DFT results

With MACE-MPA-0 (machine-learned potential), we obtain for Ba$_{2}$Sr$_{2}$SbBiO in I4mm, No. 107 (1/1 SL) a bulk elastic modulus of 32 GPa.
With PBEsol, we obtain for Sc$_{3}$GeS$_{2}$ in Immm, No. 71 a volume of 18 Å^3/atom.
Calculations on PdPtTe2 in P-3m1 (1 + 1 superlattice) with r²SCAN yield a ΔE$_{f}$ of -0.3 eV/atom.
Calculations on Cu2GeS3 in Imm2 with SCAN (remark: doubtful: it includes the strain energy of another functional's geometry) yield a ΔE$_{f}$ of -0.4 eV/atom. As measured, Cu2GeS3 (Cc) has a formation enthalpy of -213.7 kJ/mol (298 K, EMF).
With PBEsol, we obtain for VErS$_{4}$ in I4$_{1}$/amd, No. 141 a volume of 23 Å^3/atom.
Calculations on Al$_{2}$AgCuO$_{4}$ in R$\bar{3}$m, No. 166 (1/1 SL) with SCAN+rVV10 (remark: doubtful) yield a reciprocal of the direction-averaged inverse hole effective mass of 8.949 mₑ.
With PBEsol, we obtain for ordered ZnSe$_{0.5}$S$_{0.5}$ in P$\bar{4}$m2, No. 115 (1/1 SL) a reciprocal of the direction-averaged inverse hole effective mass of 0.295 mₑ.
Calculations on CoSeS in Pmn2$_{1}$, No. 31 with HSE06 yield a magnetic moment of 0.3 μB/atom.
With LDA, we obtain for Co$_{4}$NbLu in F$\bar{4}$3m, No. 216 a calculated energy gap of 0.0 eV.
With MN15-L, we obtain for ordered Mg$_{0.5}$Cd$_{0.5}$At$_{2}$ in I$\bar{4}$, No. 82 (1/1 SL) a reciprocal of the direction-averaged inverse hole effective mass of 0.680 mₑ.
With r²SCAN, we obtain for ZrCeSr$_{2}$N$_{4}$ in P2/m, No. 10 (1/1 SL) a volume of 16 Å^3/atom.
Calculations on L12 Pd$_{3}$Ti with r²SCAN yield an a of 3.893 Å, a density of 10.33 g/cm3, a mean distance to the closest neighbouring atom of 2.753 Å and a mean Ti–neighbor distance (12 nearest neighbors) of 2.753 Å. As measured, Pd3Ti (Pm-3m) has a = 3.82 Å (diffraction).
Calculations on In$_{2}$AgCuAu$_{8}$ in Pmma, No. 51 (2/2 SL) with WC yield a D(E) averaged from about 0.4 eV below to about 0.4 eV above E$_{F}$ of 0.293 states/eV per atom.
With SCAN, we obtain for Ga2GeTe in R-3m a calculated energy gap of 0.0 eV.
With PBEsol, we obtain for Rb2Al2BiAsH2 in No. 7 (superlattice, 2/2 stacking) a ΔE$_{f}$ of -0.3 eV/atom.
With GLLB-SC, we obtain for MgGeAs2 in I-42d a calculated energy gap of 1.6 eV.
With PBEsol, we obtain for RuNb$_{5}$SiGe in P$\bar{4}$m2, No. 115 (2/2 SL) a volume of 16 Å^3/atom.
With G0W0+BSE, we obtain for germanium(IV) sulfide in P4$_{2}$/nmc, No. 137 a 589 nm reflectivity of 17.98 % and a RI at 589 nm of 2.473. In experiments on GeS2 (amorphous), the refractive index is 2.2 (at 589 nm).
Calculations on Sn$_{2}$GaY$_{2}$ in Immm, No. 71 with PBEsol yield a D(E) averaged from about 0.4 eV below to about 0.4 eV above E$_{F}$ of 0.515 states/eV per atom.
Calculations on MoW3 in Immm with PBEsol yield a calculated energy gap of 0.0 eV.
With r²SCAN, we obtain for ordered Ru$_{2}$Si$_{0.5}$Ge$_{0.5}$ in Pmc2$_{1}$, No. 26 (1/1 SL) a ΔE$_{f}$ of -0.2 eV/atom.
Calculations on GaAuTa$_{4}$ in I422, No. 97 with MACE-MPA-0 (machine-learned potential) yield a ΔE$_{f}$ of -0.1 eV/atom.
Calculations on Cd2HfAlPd4 in P4/nmm (2 + 2 superlattice) with r²SCAN yield a D(E) averaged from about 0.4 eV below to about 0.4 eV above E$_{F}$ of 0.436 states/eV per atom.
With v2-sregTM, we obtain for RhZnTi$_{4}$ in P4/nmm, No. 129 (2/2 SL) a D(E) averaged from about 0.4 eV below to about 0.4 eV above E$_{F}$ of 0.701 states/eV per atom.
Calculations on Y$_{4}$N in C2/c, No. 15 with r²SCAN yield a ΔE$_{f}$ of -0.6 eV/atom.
With PET-MAD-S 1.6 (machine-learned potential), we obtain for ordered Zr$_{0.5}$Ti$_{0.5}$Si in Pmn2$_{1}$, No. 31 a volume of 16 Å^3/atom.
Calculations on RuPdBaSi$_{2}$ in I$\bar{4}$m2, No. 119 with rMS-RPBEl yield a ΔE$_{f}$ of -0.6 eV/atom.
Calculations on LiBS2 in I-42d with HSE06 yield an energy at which optical absorption first reaches 10 per micrometre of 5.428 eV, a 589 nm reflectivity of 16.18 %, a RI at 589 nm of 2.346, an extinction coefficient κ (λ = 589 nm) of 0.000, a RI at 193 nm of 3.540 and an extinction coefficient κ (λ = 193 nm) of 1.462.
Calculations on Y$_{6}$AlMgC$_{2}$ in P4/mmm, No. 123 (1/1 SL) with r2SCAN+D3(BJ)-ATM yield a ΔE$_{f}$ of -0.5 eV/atom.
With PET-OMat-S (machine-learned potential), we obtain for MnPd2Pt2Ni3 in I4mm (1 + 1 superlattice) an elastic Debye temperature θ$_{D}$ of 326.9 K.
With PBEsol, we obtain for ZnPt$_{2}$Ni in P4/mmm, No. 123 a D(E) averaged from about 0.4 eV below to about 0.4 eV above E$_{F}$ of 0.944 states/eV per atom.
Calculations on a sheet of Mn$_{2}$SSe$_{2}$ with HSE06 (remark: doubtful: it includes the strain energy of another functional's geometry) yield a ΔE$_{f}$ of -0.7 eV/atom.